Formula  Symmetry  System  Theory  Result  experimental value
ordered BaLaSb0.75As0.25  No. 38  -  DFT-PBEsol  unit cell dimension a 6.856 Å; length of lattice vector b 6.845 Å; c lattice constant 18.09 Å; volumetric mass density 6.045 g cm⁻³; ⟨dNN⟩ 3.339 Å  -
D024 TiPt3  P63/mmc  +1.5% biaxial strain in the (10-10) plane  DFT-r2SCAN  unit cell dimension a 5.527 Å; c lattice constant 9.183 Å; volumetric mass density 17.08 g cm⁻³; ⟨dNN⟩ 2.761 Å; distance from titanium to the closest atom in its first coordination shell 2.763 Å; first-shell Ti bond distance (max.) 2.820 Å  unstrained TiPt3 (D0_24, P63/mmc): a = 5.52, c = 9.019 Å
TaWIr3Co3  Amm2  at 20 GPa  DFT-r2SCAN  unit cell dimension a 4.236 Å; length of lattice vector b 5.299 Å; c lattice constant 9.017 Å; volumetric mass density 18.35 g cm⁻³; ⟨dNN⟩ 2.545 Å; distance from tungsten to the closest atom in its first coordination shell 2.515 Å  -
Rh8RuOs  No. 10  -2% biaxial strain in the (100) plane  DFT-r2SCAN  unit cell dimension a 4.706 Å; length of lattice vector b 2.632 Å; c lattice constant 10.88 Å; volumetric mass density 13.88 g cm⁻³; ⟨dNN⟩ 2.627 Å; distance from osmium to the closest atom in its first coordination shell 2.625 Å  -
Sn2Ru3Nb2  No. 160  -  DFT-HSE06  unit cell dimension a 4.416 Å; c lattice constant 21.41 Å; volumetric mass density 10.01 g cm⁻³; ⟨dNN⟩ 2.657 Å  -
C5H4N2O2  No. 11  -  r2SCAN+D3(BJ)  unit cell dimension a 5.934 Å; length of lattice vector b 6.028 Å; c lattice constant 7.423 Å; volumetric mass density 1.667 g cm⁻³; ⟨dNN⟩ 1.155 Å; β angle of the conventional unit cell 111.4 deg  a = 6.008, b = 6.352, c = 7.483 Å (single crystal, 293 K, single-crystal X-ray diffraction, on the paper's own axes)
Ni4La2Sb2CN  No. 12  +1.5% uniaxial strain along [010]  DFT-r2SCAN  unit cell dimension a 12.00 Å; length of lattice vector b 4.020 Å; c lattice constant 6.922 Å; volumetric mass density 7.782 g cm⁻³; ⟨dNN⟩ 2.134 Å; distance from nitrogen to the closest atom in its first coordination shell 1.889 Å  -
C2H6N4Se2  P21/c  +0.5% biaxial strain in the (001) plane  r2SCAN+D3(BJ)  unit cell dimension a 6.281 Å; length of lattice vector b 4.739 Å; c lattice constant 11.89 Å; volumetric mass density 2.553 g cm⁻³; ⟨dNN⟩ 1.184 Å; distance from carbon to the closest atom in its first coordination shell 1.313 Å  -